Computed values

formula; symmetry; case; functional; result; expt.
hcp calcium; -; relaxed from Cmcm; MEAM (force field); energy relative to the fcc structure 5.02 meV/atom; -
trigonal Mo2SSe2Te; P3m1, no. 156; (0001) in-plane biaxial strain of -0.8%; PBE0@PBE; computed smallest direct gap 2.199 eV; -
zinc-blende InP; F-43m; +2% biaxial strain in the (001) plane; DFT (LDA); volume 25.3 Å³/atom; unstrained InP (F-43m): volume = 25.27 Å³/atom (diffraction)
tungsten ditelluride; -; sheet, strained +0.8% along both in-plane axes; DFT-PBE; lowest optical phonon at the zone centre (negative if imaginary) 118.3 cm⁻¹; -
monoclinic Ge2PdPt3Si2; Pm, no. 6; -; MACE-MPA-0 (machine-learned potential); energy of formation -0.57 eV/atom; -
monoclinic hafnium tin oxide (HfSnO4); Pm, no. 6; -; DFT (LDA); "density 9.170 g/cm³; mean distance to the nearest neighbour 2.029 Å"; -
tetragonal CNNi2; P4/mmm, no. 123; fixed V2CN cell; DFT-r2SCAN; "density of states within about 0.2 eV of the Fermi level 0.495 states/eV per atom; mean Fermi velocity 4.943 10⁵ m/s; spin polarisation near the Fermi level 7.36 %; largest spin moment on one atom 0.667 μB"; -
AlPN2; Pmma; -; DFT (LDA); density of states within about 0.2 eV of the Fermi level 0.267 states/eV per atom; -
rhombohedral GeSe2Sn; R-3m, no. 166; (0001) in-plane biaxial strain of +0.5%; DFT-r2SCAN; volume 24.8 Å³/atom; -
tetragonal Cd2Se2SnTe; I4/mmm, no. 139; -; DFT (LDA); volume 24.6 Å³/atom; -
trigonal S4Se4TaW3; P3m1, no. 156; (0001) in-plane biaxial strain of +0.8%; GFN1-xTB (tight binding); volume 18.0 Å³/atom; -
trigonal MoS4Se4W3; P3m1, no. 156; under biaxial strain of -3% in the (0001) plane, other dimensions fixed; GLLB-SC; computed band gap 1.15 eV; -